Simulation summary

PBEsol predicts that Ca(Y) (next to 4 Au and 4 Ga) in tetragonal Y3Au2Ga (P4/mmm, tetragonal) (sublattice concentration 1/12) has a mean density of states in a window of roughly ±0.4 eV centred on EF of 0.628 states/eV per atom.
N12 gives Rh5AuIn4 (P4/mmm) a mean density of states in a window of roughly ±0.4 eV centred on EF of 0.549 states/eV per atom.
r²SCAN gives Bi(Ge) (site 1 of 4) in trigonal Ge4Si5C3 (P3m1, trigonal) (sublattice concentration 1/12) a mean density of states in a window of roughly ±0.4 eV centred on EF of 0.106 states/eV per atom.
r²SCAN predicts that Va(Ag)^× in tetragonal Au4Ag4Sn (I4/mmm, tetragonal) (27 atoms per supercell) has a mean density of states in a window of roughly ±0.4 eV centred on EF of 0.273 states/eV per atom.
OFR2 predicts that Rh(Nb)^× in cubic TaNbMoRh (F-43m, cubic) (32 atoms per supercell) has a mean density of states in a window of roughly ±0.4 eV centred on EF of 0.819 states/eV per atom.
PBEsol gives a neutral B vacancy in Fe7NiB4 (Amm2) (36-atom cell) a mean density of states in a window of roughly ±0.4 eV centred on EF of 0.855 states/eV per atom, a spin polarisation in the vicinity of the Fermi level of -4.68 %, a net μ_spin per cell of 35.39 μ_B and a max. atomic spin moment ms of 2.144 μ_B.
r²SCAN gives tetragonal RhSn4 (I41/acd, tetragonal) (remark: doubtful) a mean density of states in a window of roughly ±0.4 eV centred on EF of 0.352 states/eV per atom.
r²SCAN predicts that Bi(Ge) (site 1 of 3) in tetragonal ZrTiNi2Ge4 (P4mm, tetragonal) (sublattice concentration 1/16) has a mean density of states in a window of roughly ±0.4 eV centred on EF of 0.657 states/eV per atom.
PBEsol predicts that Au(Pt) (site 4 of 5) in tetragonal RuPt12Pd3 (P4/mmm, tetragonal) (sublattice concentration 1/24) has a mean density of states in a window of roughly ±0.4 eV centred on EF of 1.465 states/eV per atom.
r²SCAN gives a neutral Si vacancy (site 3 of 8) in Si2CGe (Pm) (32-atom cell) a mean density of states in a window of roughly ±0.4 eV centred on EF of 0.182 states/eV per atom.
TASK predicts that monoclinic MnRuIr4 (P2/m, monoclinic) has a mean density of states in a window of roughly ±0.4 eV centred on EF of 0.776 states/eV per atom, a spin polarisation in the vicinity of the Fermi level of 21.30 % and a max. atomic spin moment ms of 3.680 μ_B.
HISS gives Nb4Ru (C2/m) a mean density of states in a window of roughly ±0.4 eV centred on EF of 0.532 states/eV per atom.
HSE06 gives monoclinic IrCo5Al6 (C2/m, monoclinic) a mean density of states in a window of roughly ±0.4 eV centred on EF of 0.270 states/eV per atom.
PBEsol gives Si(Ru)^× (14-fold site) in tetragonal WRu5Si4 (P4/mmm, tetragonal) (40 atoms per supercell) a mean density of states in a window of roughly ±0.4 eV centred on EF of 0.330 states/eV per atom.
PBEsol gives trigonal Sr2LaFe3O9 (P-3m1, trigonal) a mean density of states in a window of roughly ±0.4 eV centred on EF of 0.327 states/eV per atom, a spin polarisation in the vicinity of the Fermi level of -50.89 % and a max. atomic spin moment ms of 2.684 μ_B. Measurements on Sr2LaFe3O9 (P-3c1) find an ordered moment of 3.28 μB (for Fe, 5 K, neutron powder diffraction).
optB88-vdW gives rhombohedral Sn3Si5C6Ge2 (R3m, rhombohedral) a mean density of states in a window of roughly ±0.4 eV centred on EF of 0.133 states/eV per atom.
r²SCAN gives orthorhombic TaMoWReSe8 (Pmm2, orthorhombic) (remark: doubtful: the cells may be in different spin or electronic states, so their differences needn't come from the stated change) a mean density of states in a window of roughly ±0.4 eV centred on EF of 0.397 states/eV per atom.
PBEsol predicts that Ge(In) (next to 4 N) in monoclinic In4N3As (Cm, monoclinic) (sublattice concentration 1/16) has a mean density of states in a window of roughly ±0.4 eV centred on EF of 0.123 states/eV per atom.
PBEsol gives SrTaIr (P4/nmm) a mean density of states in a window of roughly ±0.4 eV centred on EF of 0.760 states/eV per atom.
PBEsol gives Al(Sn) (12-fold site) in monoclinic ZrTi6Sn4 (C2/m, monoclinic) (sublattice concentration 1/12) a mean density of states in a window of roughly ±0.4 eV centred on EF of 1.067 states/eV per atom.
r²SCAN gives orthorhombic CaRhZn (Pnma, orthorhombic) a mean density of states in a window of roughly ±0.4 eV centred on EF of 0.405 states/eV per atom.
HISS predicts that H(i)^× in triclinic Y6BiP2Te3 (P-1, triclinic) (36 atoms per supercell) has a mean density of states in a window of roughly ±0.4 eV centred on EF of 0.243 states/eV per atom.
HSE06 predicts that Va(Sn)^× in hexagonal Hf6MnSn2 (P-62m, hexagonal) (27 atoms per supercell) has a mean density of states in a window of roughly ±0.4 eV centred on EF of 0.697 states/eV per atom.
HSE06 gives hexagonal Hf6RhSn2 (P-62m, hexagonal) a mean density of states in a window of roughly ±0.4 eV centred on EF of 0.589 states/eV per atom.